* La2FeAlO6 [P4/mmm]: PBEsol magnetic moment 0.25 μB per atom
* TaCo3 [Pm-3m], in the unit cell of TaRu3: LDA magnetic moment 0.45 μB per atom
* cubic perovskite lanthanum cobaltite: PBEsol (remark: doubtful) magnetic moment 0.29 μB per atom; vs experiment: LaCoO3 (phase not stated): saturation moment per atom = 0.14 μB (epitaxial film under tensile strain)
* NdAlSi [I41md], (001) biaxial strain, ε = -1.5%: PBE magnetic moment 1.17 μB per atom; vs experiment: unstrained NdAlSi (noncentrosymmetric tetragonal I4_1md, I41md): saturation moment per atom = 0.9667 μB (single crystal, in a saturating field, 2 K, magnetometry)
* Ti7Cu3Al4 [P4mm]: PBEsol magnetic moment 0.00 μB per atom
* Mn2CoNiSb2 [R3m], (11-20) biaxial strain, ε = +0.8%: PBE magnetic moment 1.17 μB per atom
* NiTe [P63/mmc], on the lattice of CrTe: PBE magnetic moment 0.00 μB per atom
* YTi4Cu3O12 [Im-3], uniaxial strain ε = +1.6% along [111]: PBEsol magnetic moment 0.10 μB per atom
* Bi2RuAlO6 [Fm-3m], under an applied pressure of 4 GPa: PBEsol (remark: doubtful) magnetic moment 0.05 μB per atom
* TiNbCo4 [F-43m], +1.5% (001) biaxial strain, out-of-plane dimension fixed: PBE magnetic moment 0.28 μB per atom
* Mn3FePd3Ni [Imm2], uniaxial strain ε = -1.5% along [100]: r2SCAN (remark: not the ground state) magnetic moment 2.12 μB per atom
* MnFePd [I4mm], under +2.4% shear between [001] and [100]: PBE magnetic moment 0.00 μB per atom
* W2Re2S5Se3 [P3m1]: PBE+D3(BJ) magnetic moment 0.07 μB per atom
* FeCoPdNi [Pmmm]: MS2 magnetic moment 1.45 μB per atom; vs experiment: Fe0.25Co0.25Ni0.25Pd0.25 (alloy, Fm-3m): saturation moment per atom = 1.458 μB (50 K, isothermal magnetization curve)
* Fe2PtNi5 [P4/mmm], under uniaxial strain of +1% in the [001] direction, other dimensions fixed: PBE magnetic moment 1.20 μB per atom
* Ba2TiRuO6 [P4/mmm]: PBE magnetic moment 0.07 μB per atom